Simulation summary

SiRu (space group P4/mmm), at a (001) biaxial strain of -0.8% by DFT-PBEsol -> electronic density of states near the Fermi level (within about 0.4 eV) 0.142 states/eV per atom
Mg2SSe (space group C2/m), neutral S-site vacancy, -2.4% biaxial strain in the (11-20) plane (cubic {110}), 72-atom supercell by DFT-PBEsol -> calculated width of the largest electronic gap close to EF 1.071 eV, calculated electronic gap between occupied and empty levels 1.071 eV
La2GaAlO6 (space group R-3), (11-20) facet, 8.1 Å thick film by PBE+D3(BJ) (remark: doubtful: it includes the strain energy of another functional's geometry) -> specific surface energy 1.5 J/m2
HfZr4O10 (space group I4/m), (101) facet, 8.5 Å thick film by DFT-r2SCAN -> electron affinity (EA) 2.2 eV
WN (space group P6_3/mmc), (10-10) facet, 7.3 Å thick film by DFT-PBE -> electron work function 5.1 eV [experiment: WN (phase not stated): work function 5 eV (capacitor top electrode material)]
B19 WIr (space group Pmma), (001) surface, 19.4 Å film by DFT-PBE -> electronic density of states near the Fermi level (within about 0.2 eV) 0.763 states/eV per atom
KH2P (space group P2_1/m) by MACE-MPA-0+D3(BJ) (machine-learned potential) -> formation energy per atom -0.4 eV per atom
alpha-SnS by r2SCAN+rVV10 -> average volume per atom 25 A^3/atom [experiment: volume 24.31 Å³/atom (diffraction)]
MgZnO2 (space group P-4m2) by DFT-PBEsol -> G_VRH 42.42 GPa, E_Hill 114.9 GPa, stiffness matrix element C11 213.0 GPa, stiffness matrix element C12 69.61 GPa, stiffness matrix element C13 117.6 GPa, stiffness matrix element C33 147.7 GPa
NbSiAs (space group P4/nmm), (100) facet, 7.0 Å thick film by PET-MAD-S 1.6 (machine-learned potential) -> specific surface energy 2.0 J/m2
CdHg3Te4 (space group P-43m) by DFT-r2SCAN -> average volume per atom 35 A^3/atom
CsKH2F4 (space group I422) by DFT-PBEsol -> lattice parameter a 5.927 Å, lattice constant c 7.332 Å